Compound; Space group; lab value; Functional; Least direct gap by G0W0 from r2SCAN [eV]; Excess of the least direct gap over the band gap by G0W0 from r2SCAN [eV]
zircon-type LuPO4; I4_1/amd; optical gap = 8.6 eV (host exciton creation energy); G₀W₀@r²SCAN; 9.22; 0.00